ZrGeSi2O8 in C2 by revPBE (remark: doubtful) → hole mass (harmonic mean over directions) 3.191 m_e
WTiS4 in Imma, at 5 GPa by r²SCAN (remark: doubtful: the average over energy may be far from the value at the Fermi level itself, and can even change the other way) → density of states within about 0.4 eV of the Fermi level 0.448 states/eV per atom
CuMnO2 in P-1, -1.2% biaxial strain in the (100) plane by GGA-PBEsol → largest spin moment on one atom 3.463 μB, energy relative to the unstrained cell 2.493 meV/atom, mean in-plane stress, positive in tension -2.740 GPa [expt.: unstrained CuMnO2 (triclinic low-temperature crednerite (C-1 setting), P-1): ordered moment 3.03 μB (for Mn, 4 K, neutron powder diffraction)]
GeSSe, sheet, +1.2% uniaxial strain in its plane, at right angles to a shortest lattice vector by GGA-PBE (remark: without LO-TO splitting) → top optical phonon 353 cm⁻¹
FeSe2 in P63/mmc by DFT-LDA → net moment 0.6 μB per atom
CaCdCl4, nanosheet by PBE+D3(BJ) → electron affinity 4.1 eV
GaAl2Sb3 in P3m1, +2.4% biaxial strain in the (10-10) plane by PET-OMAD-S+D3(BJ) (machine-learned potential) → energy relative to the unstrained cell 10.25 meV/atom, mean in-plane stress, positive in tension 2.382 GPa
magnesite (MgCO3), +3% biaxial strain in the (0001) plane, other dimensions held by revPBE → theoretical smallest direct gap 5.692 eV
LaAgLi in P-6m2 by r²SCAN (remark: doubtful: it includes the strain energy of another functional's geometry) → energy of formation -0.1 eV per atom
SnSiO4 in Cmmm, -1% biaxial strain in the (001) plane by GGA-PBEsol → lattice constant a 6.213 Å, lattice constant b 6.373 Å, lattice constant c 2.977 Å, density 5.940 g/cm³, mean distance to the nearest neighbour 1.831 Å, shortest distance from O to its first shell of neighbours 1.743 Å
rock-salt TiN by r²SCAN → bulk modulus 297 GPa [expt.: bulk modulus 318 GPa (rock-salt)]
Na4Au3 in Cmmm, +0.5% biaxial strain in the (001) plane by GGA-PBEsol → longest distance from Au to its first shell of neighbours 3.075 Å, strain normal to the (001) plane -0.133 %
delafossite CuTaN2 in R-3m, -2% uniaxial strain along [1-100] by r²SCAN → hole mass (harmonic mean over directions) 0.346 m_e, energy relative to the unstrained cell 5.638 meV/atom, uniaxial stress, positive in tension -7.049 GPa
ordered GeS0.5Se0.5 in Amm2 by DFT-LDA → hole mass (harmonic mean over directions) 0.111 m_e
Bi5SbTe9, nanosheet, -1% biaxial strain in its plane by r²SCAN+rVV10 → hole mass (harmonic mean over directions) 1.062 m_e
Nb2Se3Te in P3m1 by MACE-MPA-0 (machine-learned potential) (remark: doubtful: it includes the strain energy of another functional's geometry) → energy of formation -0.7 eV per atom
Cs3TaO8 in I-42m by GGA-PBEsol → static permittivity 9
rock-salt ZnO by r²SCAN+D3(BJ) → energy relative to the zinc blende structure 84.89 meV/atom
YAlO3 in R32, -1.2% uniaxial strain along [1-100] by GGA-PBEsol (remark: doubtful) → hole mass (harmonic mean over directions) 1.660 m_e
orthorhombic Ca2Si in Pnma, -2% uniaxial strain along [010] by LDA (VWN) (remark: doubtful: the gap is so narrow that the bands may be inverted) → hole mass (harmonic mean over directions) 0.436 m_e
Zr2Se3S in Cm, -0.5% biaxial strain in the (100) plane by DFT-LDA → volume 23 Å³ per atom
Pb3SSeTe in P3m1 by DFT-LDA → mean electron mass 0.13 electron masses
SrCuTiO4 in I4mm by SevenNet-0 (machine-learned potential) → energy of formation -2.1 eV per atom
GeBiSbTe4, nanosheet, +1.5% uniaxial strain along a shortest lattice vector by GGA-PBEsol (remark: doubtful: the gap is so narrow that the bands may be inverted) → hole mass (harmonic mean over directions) 0.432 m_e
Ti4C3N in R-3m, -3% biaxial strain in the (0001) plane by GGA-PBE → volume 10 Å³ per atom
KFeS2 in C2, on the lattice of KFeSe2 by GGA-PBE → largest spin moment on one atom 2.760 μB [expt.: unstrained KFeS2 (phase not stated): ordered moment 2.37 μB (single crystal, for Fe, 77 K, neutron diffraction)]
ScNbSn2F6 in Amm2 by r²SCAN+rVV10 → energy of formation -2.5 eV per atom
ordered Na0.5Li0.5S in P63/mmc, +1.5% biaxial strain in the (0001) plane by revTPSS → energy relative to the unstrained cell 1.868 meV/atom, mean in-plane stress, positive in tension 1.158 GPa
PbCaFeTaO6 in F-43m, at 6 GPa by GGA-PBE (remark: doubtful) → largest spin moment on one atom 0.838 μB
Ni in Fm-3m by GGA-PBE → density of states within about 0.2 eV of the Fermi level 1.697 states/eV per atom, mean Fermi velocity 2.756 10⁵ m/s, spin polarisation near the Fermi level -79.50 %, shear modulus (Hill average) 93.59 GPa, Young's modulus (Hill average) 242.3 GPa, elastic constant C11 273.5 GPa [expt.: shear modulus 78 GPa (approximate value), Young's modulus 214 GPa (cold drawn), C11 246.5 GPa (single crystal, 293 K, adiabatic)]
CuSnO2, nanosheet, +0.8% biaxial strain in its plane by PET-OMAD-S (machine-learned potential) → lowest optical phonon at the zone centre (negative if imaginary) 153.6 cm⁻¹
TiGe in F-43m by PW91 → volume 25 Å³ per atom